Band gap: theory against experiment

SrNi5As3 (Cmcm). Calculations give 0.00 eV with DFT-r2SCAN and 0.00 eV with DFT-PBE. Experiment gives 0 eV (a metal, no gap).

bct In. Calculations give 0.00 eV with DFT-r2SCAN, 0.00 eV with vdW-DF-C09, 0.00 eV with DFT-PBEsol, 0.00 eV with DFT-HSE06 and 0.00 eV with DFT (LDA). Experiment gives 0 eV (a metal, no gap).

EuLu2Se4 (Pnma). Calculations give 1.74 eV with DFT-HSE06 and 0.19 eV with r2SCAN+rVV10. Experiment gives 1.7 eV (optical).

α-Tl. Calculations give 0.00 eV with revPBE+D3(BJ), 0.00 eV with r2SCAN+rVV10, 0.00 eV with DFT (LDA), 0.00 eV with DFT-PBE and 0.00 eV with AM05. Experiment gives 0 eV (a metal, no gap).